First-principles data

We ran PBE+D3(BJ) on MoWS₂Se₂ (Pm) (+2% (001) biaxial strain) and found that its electron band mass is 0.71 m0.
We ran PET-OMat-S (machine-learned potential) on ZnMn (Pm3̄m) and found that its atomic volume is 14 Å^3/atom. In the lab, it shows a volume of 14.47 Å³/atom (diffraction).